Computed values

W2CO [Cc], pressure: 2 GPa; r2SCAN; cell volume per atom: 10.5 Å^3/atom
NiAl3 [R-3m]; EAM (force field) (remark: doubtful: it relaxed to a cell whose proportions differ from the given one's by over 8%); cell volume per atom: 15.3 Å^3/atom
Al8C4S3O [R3m], +1% (0001) biaxial strain; PBEsol; cell volume per atom: 15.1 Å^3/atom
ordered NbAs0.25P0.75 [C2], sheared by +3% between the [001] and [010] axes; PBEsol (remark: doubtful); density of states N(E) averaged over approximately E_F ± 0.2 eV: 0.122 states/eV per atom
InGaAl4N6 [Cm], -0.75% uniaxial strain along [100]; PBE; computed VBM–CBM gap: 2.46 eV
Bi2SSeTe, two-dimensional structure; PBE (remark: doubtful); ionization potential: 6.31 eV
trigonal NbLiO3, -2.4% (11-20) biaxial strain; HSE06@PBE; computed VBM–CBM gap: 5.43 eV; vs lab value: unstrained NbLiO3 (trigonal, R3c): band gap = 4.0 eV
double perovskite MoNiBa2O6 [Fm-3m]; PBEsol (remark: not the ground state); magnetization M: 0.20 μB per atom
PbTiSr2O6 [P4/mmm], pressure: 3 GPa; PBEsol; cell volume per atom: 13.6 Å^3/atom
ordered PbSe0.4Te0.6 [C2/m], +1% biaxial strain parallel to (001), zero out-of-plane strain; GFN1-xTB (tight binding); E_strained − E_unstrained: 4.301 meV per atom; mean biaxial stress (tension positive): 2.352 GPa
AlGaIn2S6 [P-6m2], pressure: 1 GPa; HSE06@PBE; computed VBM–CBM gap: 1.11 eV
alpha-SnO [P4/nmm], +1.6% biaxial strain parallel to (100), zero out-of-plane strain; LDA (VWN); computed VBM–CBM gap: 0.25 eV; vs lab value: unstrained SnO (P4/nmm): band gap = 0.7 eV
NiPt6Gd3C2 [P63/mmc]; PBE+U; ΔE_f: -0.33 eV/atom
ZnCdSSe [Pmm2], pressure: 0.5 GPa; GLLB-SC; direction-averaged hole mass m_h (harmonic mean): 0.342 mₑ
Pb2ZrTiO6 [Pmm2]; PBEsol (remark: doubtful); electron effective mass: 1.00 mₑ
PbCd3Se4 [R3m]; LDA; computed lowest direct band-gap energy E_dir: 0.961 eV